Calculated properties

- MgZnHg4Se4Te2 in Cm, at 4 GPa: r²SCAN volume 27.6 Å^3/atom
- Cs2GeP2 in Ibam, -3.6% biaxial strain in the (100) plane: LDA volume 30.4 Å^3/atom
- RaAl2H6 in R3m: r2SCAN+SOC volume 18.2 Å^3/atom
- SiP in P-3m1: PET-OMat-S+D3(BJ) (machine-learned potential) volume 19.3 Å^3/atom; vs experiment: SiP (Cmc21): volume 20.64 Å³/atom (293 K, diffraction)
- La3N2S in P-3m1: vdW-DF3-opt1 volume 20.3 Å^3/atom
- PtGe2 (platinum digermanide) in Fm-3m: LDA volume 17.6 Å^3/atom; vs experiment: PtGe2 (Pnnm): volume 17.39 Å³/atom (diffraction)
- MgIr2Sn2 in P-3m1, +1.5% biaxial strain in the (11-20) plane: OFR2 volume 18.9 Å^3/atom
- HfTaNbIr in F-43m: mBEEF volume 16.7 Å^3/atom
- ordered Nb0.5Ta0.5C in R-3m: LDA volume 10.7 Å^3/atom
- CaGaAsO in P63mc: SevenNet-0 (machine-learned potential) volume 19.7 Å^3/atom
- K4Na2AsSb in P-6m2: LDA volume 32.2 Å^3/atom
- SrPtGa3 in I4mm: HSE12s volume 20.7 Å^3/atom